{"formula": "tetragonal Rb2PdBr4", "sg": "No. 139", "xc": "r2SCAN+rVV10", "cell volume per atom [Å³/atom]": 36.0}
{"formula": "SmRh6Ge4", "sg": "P-6m2", "xc": "DFT (r2SCAN)", "cell volume per atom [Å³/atom]": 15.5}
{"formula": "cubic Tl3VSe4", "sg": "No. 217", "xc": "r2SCAN+rVV10", "cell volume per atom [Å³/atom]": 28.9}
{"formula": "Y2ZrSb2", "sg": "I4/mmm", "xc": "r2SCAN+rVV10", "cell volume per atom [Å³/atom]": 26.9}
{"formula": "cubic SmScMg2", "sg": "No. 225", "xc": "DFT (r2SCAN)", "cell volume per atom [Å³/atom]": 25.9}
{"formula": "cubic BaHF", "sg": "No. 216", "xc": "vdW-DF-cx", "cell volume per atom [Å³/atom]": 19.8}
{"formula": "Au2ZrCl6", "sg": "C2/m", "xc": "r2SCAN+rVV10", "cell volume per atom [Å³/atom]": 26.3}
{"formula": "hcp Ag", "sg": "No. 194", "xc": "DFT (r2SCAN)", "cell volume per atom [Å³/atom]": 17.3, "experiment": "volume 17.81 Å³/atom (diffraction)"}
{"formula": "orthorhombic KTeF5", "sg": "No. 57", "xc": "DFT (r2SCAN)", "cell volume per atom [Å³/atom]": 17.3, "experiment": "volume 17.39 Å³/atom (diffraction)"}
{"formula": "cubic CsPbBr3", "sg": "Pm-3m", "xc": "r2SCAN+rVV10", "cell volume per atom [Å³/atom]": 40.8, "experiment": "volume 40.45 Å³/atom (diffraction)"}
{"formula": "Mg4Nb2O9", "sg": "P-3c1", "xc": "DFT (r2SCAN)", "cell volume per atom [Å³/atom]": 10.8, "experiment": "volume 10.79 Å³/atom (diffraction)"}
{"formula": "orthorhombic SrZn2O3", "sg": "No. 71", "xc": "DFT (r2SCAN)", "cell volume per atom [Å³/atom]": 12.3}
{"formula": "rocksalt HgTe", "xc": "DFT-PBE", "cell volume per atom [Å³/atom]": 29.0, "experiment": "HgTe (F-43m): volume 34.01 Å³/atom (diffraction)"}
{"formula": "rocksalt AgO", "xc": "DFT (r2SCAN)", "cell volume per atom [Å³/atom]": 12.3, "experiment": "AgO (C2/c): volume 13.33 Å³/atom (diffraction)"}
{"formula": "tetragonal ScPt2B2C", "sg": "No. 139", "xc": "DFT (r2SCAN)", "cell volume per atom [Å³/atom]": 12.4}
{"formula": "trigonal Li2Ca4O5", "sg": "No. 164", "xc": "DFT (r2SCAN)", "cell volume per atom [Å³/atom]": 12.3}
{"formula": "La", "sg": "P6/mmm", "xc": "DFT-PBE", "cell volume per atom [Å³/atom]": 37.0, "experiment": "La (Fm-3m): volume 37.30 Å³/atom (diffraction)"}
{"formula": "tetragonal NdIrGe3", "sg": "No. 107", "xc": "DFT (r2SCAN)", "cell volume per atom [Å³/atom]": 19.6}
{"formula": "orthorhombic Ba2ScRh3", "sg": "No. 71", "xc": "DFT (r2SCAN)", "cell volume per atom [Å³/atom]": 25.3}
{"formula": "TiMoRu2P2", "sg": "P21/m", "xc": "DFT (r2SCAN)", "cell volume per atom [Å³/atom]": 13.6}
{"formula": "hexagonal Y5In3", "sg": "No. 193", "case": "spin polarization neglected", "xc": "DFT (r2SCAN)", "cell volume per atom [Å³/atom]": 29.4}
{"formula": "monoclinic PtS6Cl2", "sg": "No. 14", "xc": "vdW-DF3-opt2", "cell volume per atom [Å³/atom]": 26.2}
{"formula": "příbramite (CuSbSe2)", "xc": "DFT (r2SCAN)", "cell volume per atom [Å³/atom]": 24.4}
{"formula": "alpha-As2Se3", "xc": "r2SCAN+rVV10", "cell volume per atom [Å³/atom]": 26.1, "experiment": "volume 25.62 Å³/atom (diffraction)"}